Simulation summary

crystal, symmetry, system, method, remark, highest-frequency Γ mode without LO–TO splitting [cm⁻¹], expt.
LiC, Immm, +1.5% biaxial strain in the (001) plane, PBE+D3(BJ), without LO-TO splitting, 1859, "unstrained LiC (Immm): highest zone-centre phonon = 1872 cm⁻¹ (powder, Raman at room temperature)"
YScO3, R3c, -, MACE-MPA-0 (machine-learned potential), without LO-TO splitting, 606, -
SrHgPBr, Pmm2, -, revPBE+D3(BJ), without LO-TO splitting, 320, -
BiTeI, -, "sheet, +1% biaxial strain in its plane", DFT (r2SCAN), without LO-TO splitting, 151, -
hexagonal zirconium mononitride (ZrN), No. 194, "(11-20) biaxial strain, ε = -0.5%", DFT-PBEsol, without LO-TO splitting, 651, -
rhombohedral BiAsSeTe2, No. 160, -, PBE+D3(BJ), without LO-TO splitting, 191, -
trigonal BeCd5Se6, No. 164, -, PET-OMAD-S (machine-learned potential), without LO-TO splitting, 320, -
orthorhombic zirconium monosilicide (ZrSi), No. 65, -, DFT (LDA), without LO-TO splitting, 335, -